Computed values

TlCuF6 (R-3)
functional: r2SCAN+rVV10
average volume per atom: 12 Å^3/atom

intermetallic Ba₃Au (P6₃/mmc, hexagonal)
functional: r2SCAN meta-GGA
average volume per atom: 55 Å^3/atom

intermetallic Cs₂AuSn₂ (I4̄, tetragonal)
functional: r2SCAN meta-GGA
average volume per atom: 51 Å^3/atom

BaCa₃Si₂O₈ (P3̄, trigonal)
functional: r2SCAN meta-GGA
average volume per atom: 14 Å^3/atom

Tl2WO4 (P-3m1)
functional: DFT (PBE)
average volume per atom: 22 Å^3/atom

Ra2NiIrO6 (Fm-3m)
functional: r2SCAN meta-GGA
average volume per atom: 14 Å^3/atom

UNpReB₆ (uranium neptunium rhenium boride) (Pbam, orthorhombic)
functional: r2SCAN meta-GGA
average volume per atom: 11 Å^3/atom

Tm₂PdPt₅B₂ (thulium palladium platinum boride) (P4mm, tetragonal)
functional: DFT (PBE)
average volume per atom: 16 Å^3/atom

perovskite TbCrO₃
functional: DFT (PBE)
average volume per atom: 11 Å^3/atom

h-MnScO₃
functional: r2SCAN meta-GGA
average volume per atom: 11 Å^3/atom

Tl₂TeCl₄ (I4/mmm, tetragonal)
functional: r2SCAN meta-GGA
average volume per atom: 32 Å^3/atom

Ba2VSi2O7I (P4bm)
functional: r2SCAN+U
average volume per atom: 16 Å^3/atom

K2RhTe2 (Immm)
functional: r2SCAN+rVV10
average volume per atom: 32 Å^3/atom

Fe3Co4Al (Im-3m)
functional: DFT (PBE)
average volume per atom: 12 Å^3/atom

LiBiS₂ (lithium bismuth sulfide) (R3̄m, rhombohedral)
functional: HSE06 hybrid DFT
average volume per atom: 21 Å^3/atom

KNaMnO₂ (potassium sodium manganese oxide) (Cccm, orthorhombic)
functional: r2SCAN meta-GGA
average volume per atom: 15 Å^3/atom

Os₄Be₂Si₃ (osmium beryllium silicide) (I4/mmm, tetragonal)
functional: r2SCAN meta-GGA
average volume per atom: 12 Å^3/atom

MoTe₄Br (P1̄, triclinic)
functional: rev-vdW-DF2
average volume per atom: 30 Å^3/atom

Ca₇UGe₈ (calcium uranium germanide) (Cmm2, orthorhombic)
functional: r2SCAN meta-GGA
average volume per atom: 25 Å^3/atom

Mg2Ir2Ge (C2/c)
functional: r2SCAN meta-GGA
average volume per atom: 18 Å^3/atom

La₂Te₃ (lanthanum telluride) (R3̄m, rhombohedral)
functional: DFT (PBE)
average volume per atom: 43 Å^3/atom

MnO (manganese oxide) (I4cm, tetragonal)
functional: r2SCAN+U
average volume per atom: 15 Å^3/atom
expt.: MnO (Fm-3m): volume = 10.98 Å³/atom (diffraction)

La2Ce5O10Te2 (I4/mmm)
functional: DFT (PBE)
average volume per atom: 18 Å^3/atom

FeVO3(OH) (Cc)
functional: HSE06 hybrid DFT
average volume per atom: 9 Å^3/atom

PbThO₃ (lead thorium oxide) (P4/nmm, tetragonal)
functional: HSE06 hybrid DFT
average volume per atom: 18 Å^3/atom

RbFe2OF5 (I41md)
functional: r2SCAN+U
average volume per atom: 15 Å^3/atom

Ca₂Co₂Si (calcium cobalt silicide) (C2/c, monoclinic)
functional: r2SCAN meta-GGA
average volume per atom: 19 Å^3/atom

Li₃B₂Cl₉ (C2, monoclinic)
functional: r2SCAN+rVV10
average volume per atom: 21 Å^3/atom

Ag₂BeSiO₄ (I4̄, tetragonal)
functional: r2SCAN meta-GGA
average volume per atom: 11 Å^3/atom

CuZn₂GaSe₄ (copper zinc gallium selenide) (P4̄2c, tetragonal)
functional: r2SCAN+rVV10
average volume per atom: 22 Å^3/atom

SrCoF₆ (strontium cobalt fluoride) (R3̄, rhombohedral)
functional: r2SCAN meta-GGA
average volume per atom: 14 Å^3/atom

YI (yttrium iodide) (P6̄m2, hexagonal)
functional: r2SCAN+rVV10
average volume per atom: 29 Å^3/atom